Simulation summary

| Compound | Space group | observed | Functional | Remark | Volume [Å³/atom] |
|---|---|---|---|---|---|
| VS2 | Cmce | - | r²SCAN+D3(BJ) | doubtful | 17.4 |
| Ni₂Cu₁₃ | P-1, #2 | - | MEAM (force field) | - | 11.7 |
| TaFe | Pm-3m, #221 | - | EAM (force field) | - | 13.8 |
| CsRb₃F₈ | Immm, #71 | - | PET-MAD-S 1.6 (machine-learned potential) | - | 19.8 |
| CaCu2Al2 | I4/mmm | - | r2SCAN meta-GGA | - | 17.8 |
| HfAl₃ | Fmmm, #69 | - | BEEF-vdW | - | 17.3 |
| η-AuSn4 | Ccce | AuSn4 (Aea2): volume 24.84 Å³/atom (diffraction) | PET-OMAD-S (machine-learned potential) | - | 24.8 |
| PdPt3Te7Se | P1 | - | r2SCAN meta-GGA | - | 23.9 |
| Li₂Ba₂PSb | P-6m2, #187 | - | DFT (PBEsol) | - | 27.9 |
| YAsS4 | P-1 | - | HSE06+D3 | - | 25.3 |
| Cu6AlSn | P-6m2 | - | DFT (PBEsol) | - | 13.0 |
| Zr2RuPtGe2 | Pmc21 | - | DFT (PBEsol) | - | 16.6 |